Calculated properties

Q: What does HSE06 give for CoAl2SO8 (Cmmm)?
A: The maximum first-shell Al–neighbour separation r_max is 2.010 Å.

Q: What does r²SCAN+rVV10 give for ScRhGe (P-62m) (-0.8% axial strain in the [11-20] direction)?
A: The density of states N(E) averaged over approximately EF ± 0.2 eV is 0.346 states/eV per atom, the total energy per atom referenced to zero strain is 0.666 meV atom⁻¹ and the stress along the uniaxial loading direction (positive for tension) is -1.678 GPa.

Task: estimate the PBEsol result for TiSeO (P3_1) (in the GeSeO lattice).
Answer: theoretical electronic band gap 1.09 eV

Task: estimate the SevenNet-l3i5 (machine-learned potential) result for Ti2Cu3 (I4/mmm) (+0.5% biaxial strain in the (001) plane).
Answer: total energy per atom referenced to zero strain 0.237 meV atom⁻¹ and direction-averaged in-plane stress σip (positive for tension) 0.545 GPa

Task: estimate the PBEsol result for Pb4Zn3Se7 (R3m) (at a pressure of 4 GPa).
Answer: volume per atom 22.4 A^3/atom

Q: What does r²SCAN give for SnCd5SeTe5 (Cm)?
A: The volume per atom is 27.9 A^3/atom.

Task: estimate the SCAN result for In3Al3As4P2 (Cm) (at a pressure of 1 GPa).
Answer: theoretical electronic band gap 1.34 eV

Q: What does SevenNet-0 (machine-learned potential) give for CrRu2ZnN (P4/mmm)?
A: The volume per atom is 12.7 A^3/atom.

Task: estimate the GFN1-xTB (tight binding) result for In3Al2P3As2 (R3m) (at a pressure of 2 GPa).
Answer: volume per atom 23.8 A^3/atom

Q: What does BEEF-vdW give for Sc3Hf2ZrRu3Ir3 (Imm2) (-1.5% (010) biaxial strain)?
A: The density of states N(E) averaged over approximately EF ± 0.4 eV is 0.336 states/eV per atom.

Task: estimate the MACE-MPA-0 (machine-learned potential) result for CoNi5 (Cmmm).
Answer: modulus of rigidity (Hill average) 103.5 GPa, Young's modulus (Voigt–Reuss–Hill average) 268.2 GPa, Poisson's ratio from the Hill-averaged bulk and shear moduli 0.295, polycrystalline longitudinal sound velocity 6.323 km/s, vt (polycrystal) 3.409 km/s and Debye temperature derived from elastic moduli 510.2 K

Q: What does r²SCAN give for Cs4NaLiB2P4 (Cm)?
A: The formation energy from the elements is -0.56 eV/atom.

Task: estimate the r²SCAN+rVV10 result for 2H-molybdenum(IV) sulfide (at a pressure of 2 GPa).
Answer: ΔH relative to the 1T polytype -290.2 meV atom⁻¹

Task: estimate the MACE-MPA-0 (machine-learned potential) result for Ti2Pt2InSb (I-42d).
Answer: volume per atom 20.1 A^3/atom

Q: What does r²SCAN+rVV10 give for Ni12AlSb3 (P4/mmm)?
A: The density of states N(E) averaged over approximately EF ± 0.4 eV is 0.659 states/eV per atom.

Q: What does WC give for fcc indium metal?
A: The volume per atom is 25.8 A^3/atom.
As measured, In (I4/mmm) has a volume of 25.49 Å³/atom (diffraction).

Q: What does evGW0@r²SCAN give for Sr3HfSnO7 (I4mm)?
A: The theoretical electronic band gap is 5.17 eV.

Task: estimate the PBEsol result for CaCrF6 (Fm-3m).
Answer: total magnetic moment per atom 0.25 μB per atom

Task: estimate the PBEsol result for Ca3ScNP2 (Immm).
Answer: formation energy from the elements -1.31 eV/atom

Q: What does r²SCAN give for Ti8AgAuGa6 (I4/mmm)?
A: The density of states N(E) averaged over approximately EF ± 0.4 eV is 0.754 states/eV per atom.

Q: What does OFR2 give for InAl5AsSb5 (P3m1)?
A: The effective mass of electrons is 0.10 m₀.

Q: What does r²SCAN give for LuAu3As2 (C2/m) (at a pressure of 10 GPa)?
A: The density of states N(E) averaged over approximately EF ± 0.4 eV is 0.176 states/eV per atom.

Task: estimate the PBEsol result for Fe3PtPd2Ni2 (Amm2) (+1% biaxial strain in the (010) plane, other dimensions held).
Answer: mean nearest-neighbor separation 2.524 Å, shortest center-to-vertex distance in the Fe coordination polyhedron 2.462 Å and maximum first-shell Fe–neighbour separation r_max 2.782 Å

Q: What does MS2 give for Be2CuScTe4 (I-42m)?
A: The hole effective mass (harmonic mean over directions) is 0.698 m₀.

Task: estimate the PBEsol result for CrCoFe6 (I4/mmm) (remark: doubtful).
Answer: total magnetic moment per atom 1.63 μB per atom

Task: estimate the r²SCAN result for a freestanding sheet of InGaSSe (biaxial in-plane strain ε = -0.75%).
Answer: theoretical lowest direct band-gap energy E_dir 2.746 eV

Q: What does HSE06 give for Ba3Fe3Si2TaO14 (P321) (↑↑ spin arrangement)?
A: The total magnetic moment per atom is 0.65 μB per atom.

Task: estimate the LDA result for Ti2Mn2Ir2GaAl (P-4m2).
Answer: element-resolved orbital moment for the most magnetic element 0.091 μB, Poisson's ratio from the Hill-averaged bulk and shear moduli 0.299, polycrystalline longitudinal sound velocity 5.921 km/s, vt (polycrystal) 3.168 km/s and Debye temperature derived from elastic moduli 449.1 K

Task: estimate the r²SCAN result for Ba5SrTi4O14 (Amm2).
Answer: volume per atom 14.1 A^3/atom

Task: estimate the rMS-RPBEl result for Zr2MoGe2 (P4/mbm).
Answer: volume per atom 17.8 A^3/atom

Task: estimate the PBEsol result for Fe6PtPd (C2/m) (P4/mmm-ordered).
Answer: volume per atom 12.4 A^3/atom

Task: estimate the MACE-MPA-0 (machine-learned potential) result for MoPd9Au2 (I4/mmm).
Answer: volume per atom 15.8 A^3/atom